[r2SCAN meta-GGA] hetaerolite (zinc manganese oxide): calculated minimum direct energy gap = 1.32 eV [experiment: band gap = 1.7 eV (spinel, p-type)]
[r2SCAN meta-GGA] Ba1 Fe2 P2 (space group I4/mmm): magnetic moment per atom = 0.0 μ_B/atom
[DFT (PBEsol)] B2 ZrCo (space group Pm-3m): incompressibility = 133 GPa [experiment: bulk modulus = 140 GPa (polycrystal, 296 K, ultrasonic)]
[r²SCAN+rVV10] cubic strontium manganese trioxide: epitaxial strain on Fe(001) (best simple symmetry-preserving lattice match) = 6.9 %
[HSE06 hybrid DFT] B2 Ba1 O5 Sr1 (space group I4/mcm): calculated minimum direct energy gap = 5.64 eV
[r2SCAN meta-GGA] Al1 Co2 Ta1 (space group Fm-3m): formation enthalpy = -0.5 eV atom⁻¹
[r²SCAN+U] F15 Fe3 In2 (space group P4/mmm): formation enthalpy = -2.7 eV atom⁻¹
[r2SCAN meta-GGA] Co2O(PO4) (space group I41/amd): V/N = 11 Å3/atom